In experiments on TiS (R-3m), the volume is 14.86 Å³/atom (diffraction). hybrid DFT (HSE06) predicts that TiS (P-6m2) has an atomic volume of 14.5 A^3/atom.

DFT-PBEsol gives Nb4Mo3Ni (Pmmm) an atomic volume of 15.8 A^3/atom.

N12 predicts that LiMgPtSb (F-43m) has an atomic volume of 16.6 A^3/atom.

DFT (r2SCAN) gives AgCuIn₂ intermetallic (Amm2, orthorhombic) an atomic volume of 19.2 A^3/atom.

r2SCAN+D3(BJ) predicts that AlSCl (P3m1, trigonal) ([11̄00] axis strained uniaxially by +1%) has an atomic volume of 23.3 A^3/atom.

GFN1-xTB (tight binding) gives SnGe (P-6m2) (-2% uniaxial strain along [0001]) an atomic volume of 28.1 A^3/atom.

DFT-PBEsol gives SrCa3Te2S2 (Cmmm) (-1.5% biaxial strain in the (001) plane) an atomic volume of 27.5 A^3/atom.

MACE-MPA-0 (machine-learned potential) predicts that BiSbS₂O₂ (Cmcm, orthorhombic) has an atomic volume of 18.3 A^3/atom.

DFT-PBEsol gives YScNi₂Al₄ intermetallic (Amm2, orthorhombic) an atomic volume of 16.4 A^3/atom.

DFT (LDA) gives the hafnium tin sulfide HfSnS₄ (P3̄m1, trigonal) an atomic volume of 21.2 A^3/atom.

DFT (r2SCAN) predicts that RbNaZnO2 (C2/m) has an atomic volume of 15.7 A^3/atom.

Measurements on B6O (R-3m) find a volume of 7.34 Å³/atom (diffraction). DFT-PBEsol predicts that α-hexaboron monoxide has an atomic volume of 7.3 A^3/atom.